Calculated properties

SiC (space group P3m1), +1% uniaxial strain along [1-100] | EV93 | directional harmonic mean hole mass ⟨1/mh*⟩⁻¹ 0.679 mₑ | median optical excitation energy 7.543 eV [experimental value: unstrained SiC (4H, P63mc): hole mass 1 m_e (300 K)]
C3H9ClSi (space group P21/m, no. 11), +3% biaxial strain in the (100) plane, other dimensions held | rVV10 (remark: doubtful) | directional harmonic mean hole mass ⟨1/mh*⟩⁻¹ 2.155 mₑ
Ca2Ni3Ga (space group R-3m, no. 166) | DFT-PBEsol | V/N 15.7 Å³/atom
Y4Au3Zn (space group P4/mmm), -3% biaxial strain in the (001) plane | DFT-PBEsol (remark: doubtful) | E_strained − E_unstrained 14.54 meV/atom
ordered Ta0.5Nb0.5Co2Al (space group P4/mmm, no. 123) | SevenNet-l3i5 (machine-learned potential) | V/N 13.3 Å³/atom
C14H4Se12 (space group P21, no. 4), on the lattice of C14H4S12 | rev-vdW-DF2 | effective mass of electrons 3.11 mₑ
Cs2I3BrF2 (space group I4mm, no. 107) | HISS | calculated band gap 3.12 eV
Mg4Pd3In (space group P4/mmm) | PET-MAD-S 1.6 (machine-learned potential) | B0 79 GPa
ordered Ga0.75Al0.125In0.125As0.875Sb0.125 (space group Cm, no. 8), -1.5% uniaxial strain along [001] | DFT-r2SCAN | cell parameter a 13.45 angstrom | lattice constant b 8.198 angstrom | lattice parameter c 6.953 angstrom | density 5.228 g/cm³ | mean nearest-neighbour distance 2.468 angstrom | shortest Sb–neighbor distance in the first coordination shell 2.586 angstrom
Pt4GeTe5 (space group R-3m, no. 166) | DFT-HSE06 | DOS within ~0.2 eV of EF 0.396 states/eV per atom
Tl3ClBr2 (space group P-3m1, no. 164) | SCAN | calculated band gap 2.42 eV
MoSeTe (space group P-3m1) | SevenNet-0 (machine-learned potential) (remark: doubtful: it includes the strain energy of another functional's geometry) | relative energy E_rel (reference: P1 structure) -20.68 meV/atom
ScPb2TaO6 (space group P21/c, no. 14), at 6 GPa | DFT-PBEsol | relative enthalpy ΔH vs. the Fm-3m polymorph -26.29 meV/atom
ScSb2 (space group P4/nmm) | DFT-PBEsol | elastic-constant Debye temperature TD 237.2 K
NpRu2Si2 (space group I4/mmm) | DFT-r2SCAN | V/N 16.8 Å³/atom [experimental value: volume 16.33 Å³/atom (diffraction)]
BaLaFeTaO6 (space group I-4, no. 82) | DFT-PBEsol | DOS within ~0.2 eV of EF 0.416 states/eV per atom | DOS spin polarization near EF -100 % | maximum local spin moment 3.568 μ_B
SnPb2TeO4Br2 (space group Amm2, no. 38), +2.4% biaxial strain in the (100) plane | DFT-PBEsol | V/N 20.3 Å³/atom
Fe3PtNi4 (space group C2/m, no. 12), -4.5% biaxial strain in the (010) plane | DFT (LDA) | DOS within ~0.2 eV of EF 0.976 states/eV per atom | DOS spin polarization near EF -38.83 % | maximum local spin moment 2.584 μ_B
Si2SbTe2Se (space group Pm, no. 6) | r²SCAN+rVV10 | DOS within ~0.4 eV of EF 0.224 states/eV per atom
ordered In0.25Ga0.5Al0.25As (space group I-4, no. 82) | DFT-HSE06 | formation energy per atom -0.48 eV per atom
CBr4 phase II | HSE06+D3(BJ) | V/N 29.4 Å³/atom [experimental value: volume 31.88 Å³/atom (diffraction)]
ordered SnS0.2Te0.8 (space group R-3m, no. 166) | DFT-PBEsol | V/N 29.4 Å³/atom
BaPbHf2O6 (space group Fm-3m, no. 225) | MS1 (remark: doubtful) | directional harmonic mean hole mass ⟨1/mh*⟩⁻¹ 1.540 mₑ
CuRhF6 (space group P-31c, no. 163) | GAM (remark: doubtful: the gap is so narrow that the bands may be crossed or inverted) | calculated band gap 0.02 eV